Task: estimate the PBEsol result for AlInSiS (Cc) (remark: doubtful).
Answer: static dielectric constant 15.1

Task: estimate the PBEsol result for L10 AgPd (1 + 1 superlattice).
Answer: resistivity at 300 K 2.2 μΩ cm

Task: estimate the HSE06 result for Ca3CoC4 (C2/m).
Answer: bulk modulus 71 GPa

Q: What does PET-MAD-S 1.6 (machine-learned potential) give for HgZn3Se2Te2 (P3m1)?
A: The bulk modulus is 49 GPa.

Task: estimate the PET-OMat-S (machine-learned potential) result for IrNi2GaB (P4/mmm).
Answer: bulk modulus 194 GPa

Task: estimate the HISS result for Sr4Au2AsP (P2/m) (on the lattice of Ba4Au2AsP).
Answer: theoretical band gap 1.25 eV

Task: estimate the PET-MAD-S 1.6 (machine-learned potential) result for PdAu (Cm).
Answer: formation energy -0.06 eV per atom

When BaTiO3 (R3m) at ambient pressure is measured, the volume is 12.83 Å³/atom (diffraction).
Task: estimate the AM05 result for rhombohedral BTO (at 10 GPa).
Answer: volume 12.0 Å³ per atom

Measurements on BaN6 (P21/m) find a bulk modulus of 42 GPa.
Q: What does B3LYP+SOC give for barium azide (BaN6) (Fddd)?
A: The bulk modulus is 30 GPa.

Experimentally, InN (F-43m) has a highest zone-centre phonon of 457 cm⁻¹ (film, Raman scattering).
Q: What does PET-OMAD-S (machine-learned potential) give for indium(III) nitride (InN) (P-6m2) (remark: without LO-TO splitting)?
A: The highest zone-center phonon frequency is 303 cm⁻¹.

Q: What does r2SCAN give for MgSbS (Pmn2_1)?
A: The formation energy is -0.69 eV per atom.

Task: estimate the optB88-vdW result for orthorhombic SZO (Pnma).
Answer: theoretical smallest direct gap 3.831 eV